First-principles data

Li2Bi2Se3S in Imm2 by DFT-LDA -> hole eff. mass (directional harmonic avg.) 0.124 mₑ
MoAg in #65, -2% equibiaxial strain in (100) by GGA-PBE -> V/N 16 Å³ per atom
In4TeSeS2 in #156 by r2SCAN+D3(BJ) -> V/N 29 Å³ per atom
AuCu3-type ThSn3, -3% equibiaxial strain in (001) by optB86b-vdW -> V/N 26 Å³ per atom [observed: unstrained ThSn3 (Pm-3m): volume 26.31 Å³/atom (diffraction)]
ordered Sn0.25Ge0.375Si0.375 in #8, uniaxial [100] strain of +0.5% by PET-MAD-S 1.6 (machine-learned potential) -> elastic strain energy 0.192 meV atom⁻¹, σ (uniaxial, tension positive) 0.521 GPa
Y2ScGaN4 in #166 by r²SCAN -> K0 187 GPa
4H-ZnSe in #186, ε_biax = +3.6% in the (0001) plane, all other strains zero by GGA-PBEsol (remark: doubtful) -> static dielectric constant 11 [observed: unstrained ZnSe (F-43m): static permittivity 9.1 (clamped)]
Ti2SeTe3 in P3m1, on the lattice of Mo2SeTe3 by GGA-PBEsol -> N(E) within ~0.2 eV of EF 0.759 states/eV per atom
ordered Ge0.75Si0.25 in #187, uniaxial [0001] strain of -1% by GGA-PBEsol -> computed minimum direct band gap 0.187 eV
PdPtCl4 in #7 by GGA-PBEsol -> formation enthalpy -0.5 eV per atom
ScGa3C3 in #194 by PET-OMat-S (machine-learned potential) -> lowest optical-branch frequency at the BZ center (negative for an imaginary mode) 71.05 cm^-1
ordered SnS0.5Te0.5 in #123, P = 0.5 GPa by MACE-MPA-0 (machine-learned potential) -> V/N 29 Å³ per atom
Ca2ZrSnO6 in #123 by DFT-LDA -> formation enthalpy -3.0 eV per atom
ordered W0.5Mo0.5N in #25, uniaxial [100] strain of -1% by r²SCAN -> maximum distance from N to its first-shell neighbors 2.238 Å, average Poisson strain 0.225 %
CrMoN2 in #164 by GGA-PBEsol (remark: doubtful) -> N(E) within ~0.2 eV of EF 0.682 states/eV per atom, average electron speed at the Fermi level 4.368 10⁵ m/s
Ga2NBr in #187 by HSE03 -> computed electronic band gap 1.0 eV